{"formula": "NbC", "sg": "Fm-3m", "case": "at the lattice parameters of HfC", "observed": "unstrained NbC (Fm-3m): bulk modulus = 320 GPa (298 K, isothermal)", "xc": "SevenNet-0 (machine-learned potential)", "bulk modulus B_0 [GPa]": 195}
{"formula": "FeCoAgPb", "sg": "F-43m", "xc": "PBE", "average v_F [10⁵ m/s]": 2.966, "largest on-site spin moment [Bohr magnetons]": 2.942}
{"formula": "CoNi7Al8", "sg": "Pmmm", "case": "+1% biaxial strain in (001), no Poisson relaxation", "xc": "EAM (force field)", "strain energy E_s [meV atom⁻¹]": 2.364, "mean biaxial stress (tension positive) [GPa]": 3.237}
{"formula": "cubic BaTiO3", "sg": "Pm-3m", "case": "[110]–[001] shear strain: +0.75%", "xc": "PET-OMAD-S (machine-learned potential)", "min. optical phonon freq. at Γ (imag. as negative) [cm⁻¹]": -192.9}
{"formula": "B2 VRu", "observed": "volume = 13.50 Å³/atom (diffraction)", "xc": "PBEsol", "V/N [A^3/atom]": 13.1}
{"formula": "Hf3Cu4Ge2", "sg": "P-62m", "xc": "PBE", "electronic density of states near the Fermi level (within about 0.2 eV) [states/eV per atom]": 0.324}
{"formula": "ordered Ba0.5Ca0.5TiO3", "sg": "P4/mmm", "xc": "PBEsol", "remark": "without LO-TO splitting", "highest-frequency Γ mode without LO–TO splitting [cm⁻¹]": 772}
{"formula": "ordered In0.5Ga0.5S0.5Se0.5", "case": "sheet", "xc": "SevenNet-0 (machine-learned potential)", "min. optical phonon freq. at Γ (imag. as negative) [cm⁻¹]": 33.83}